Compound & Space group & System & Theory & Remark & Highest optical phonon frequency at Γ [cm-1] & measured \\
\hline
VFe$_2$Ni & R-3m & - & MACE-MPA-0 (machine-learned potential) & without LO-TO splitting & 256 & - \\
CaCu2SiAs & I4mm & - & DFT-HSE06 & without LO-TO splitting & 380 & - \\
MoTlOCl$_4$ & C2 & (100) in-plane biaxial strain of -1.5% & rVV10 & without LO-TO splitting & 815 & - \\
Au$_2$In$_2$TeSe$_3$ & C2 & - & DFT-HSE06 & without LO-TO splitting & 210 & - \\
Sc$_3$Ru$_2$Al & P4/mmm & - & PET-OMAD-S (machine-learned potential) & without LO-TO splitting & 326 & - \\
trirutile magnesium tantalate & - & +1.6% strain applied along the [110] axis & MACE-MPA-0+D3(BJ) (machine-learned potential) & without LO-TO splitting & 871 & - \\
Hf$_2$MoPt & Fm-3m & - & DFT-r2SCAN & without LO-TO splitting & 200 & - \\
Hf2Mo & I4/mmm & on the lattice of Ti2Mo & DFT-r2SCAN & without LO-TO splitting & 200 & - \\
KLa$_2$NbO$_6$ & C2/m & (010) in-plane biaxial strain of +1.5% & DFT-HSE06 & without LO-TO splitting & 801 & - \\
Ca$_2$ScAuO$_6$ & Fm-3m & - & DFT-r2SCAN & without LO-TO splitting & 843 & - \\
Ba$_2$La$_2$O$_5$ & C2/m & - & DFT-PBEsol & without LO-TO splitting & 473 & - \\
LiIrTe2 & R-3m & - & DFT-r2SCAN & without LO-TO splitting & 183 & - \\
palladium selenate (PdSeO$_4$) & C2/c & uniaxially strained by +3.6% along [100], zero transverse strain & DFT-PBEsol & without LO-TO splitting & 796 & - \\
LiMgN & Pnma & - & DFT-PBEsol & without LO-TO splitting & 610 & - \\
In3Ga3As4Sb2 & P3m1 & - & DFT-PBEsol & without LO-TO splitting & 252 & - \\
ScPtPdIn & F-43m & - & DFT-r2SCAN & without LO-TO splitting & 216 & - \\
D019 Fe$_3$Sn & - & +0.5% strain applied along the [1-100] axis & PET-OMat-S (machine-learned potential) & without LO-TO splitting & 266 & - \\
YZrAl$_4$ & F-43m & - & SOGGA11 & without LO-TO splitting & 407 & - \\
GaB$_3$As$_4$ & R3m & at p = 10 GPa & PET-MAD-S 1.6 (machine-learned potential) & without LO-TO splitting & 719 & - \\
Ca$_2$Au & Cmce & - & DFT-HSE06 & without LO-TO splitting & 174 & - \\
SrCaSc$_4$O$_8$ & F-43m & +2.25% biaxial strain parallel to (110), zero out-of-plane strain & DFT-r2SCAN & without LO-TO splitting & 616 & - \\
SrC$_6$ & R-3m & - & DFT-PBEsol & without LO-TO splitting & 1463 & SrC6 (P63/mmc): highest zone-centre phonon = 1501 cm⁻¹ (polycrystal, Raman) \\
K$_4$ZnSb$_2$ & R-3m & - & r2SCAN+D4 & without LO-TO splitting & 287 & - \\
WP2 & Cmc21 & +2% biaxial strain in the (001) plane, other dimensions held & DFT-PBEsol & without LO-TO splitting & 513 & unstrained WP2 (Cmc21): highest zone-centre phonon = 550 cm⁻¹ (single crystal, Raman scattering) \\
3R-MoS2 & R3m & at 1 GPa & optPBE-vdW & without LO-TO splitting & 450 & MoS2 (P63/mmc) at ambient pressure: highest zone-centre phonon = 470 cm⁻¹ (300 K, infrared reflectivity) \\
Na$_2$AcLaSe$_4$ & P2/m & at the lattice parameters of Na$_2$AcYSe$_4$ & DFT-PBEsol & without LO-TO splitting & 183 & - \\
GaAl$_3$Sb$_3$As & Pmm2 & (100) in-plane biaxial strain of +0.75% & SevenNet-l3i5 (machine-learned potential) & without LO-TO splitting & 297 & - \\
hexagonal-diamond germanium & - & (11-20) in-plane biaxial strain of +2.4% & GFN1-xTB (tight binding) & without LO-TO splitting & 227 & unstrained Ge (4-layer polytype, P63/mmc): highest zone-centre phonon = 299 cm⁻¹ (powder, Raman) \\
ZrTi$_2$Pt$_3$Si$_3$ & P3m1 & - & DFT-r2SCAN & without LO-TO splitting & 335 & - \\
AuAlF$_6$ & R-3 & - & DFT-HSE06 & doubtful: the result may have an error that comes from the set-up or the analysis; without LO-TO splitting & 638 & - \\
HfZrSnS$_6$ & Cm & (001) in-plane biaxial strain of +2% & PET-MAD-S 1.6+D3(BJ) (machine-learned potential) & without LO-TO splitting & 332 & - \\
NbPt$_2$ & Immm & (001) in-plane biaxial strain of +0.8% & DFT-PBEsol & without LO-TO splitting & 191 & - \\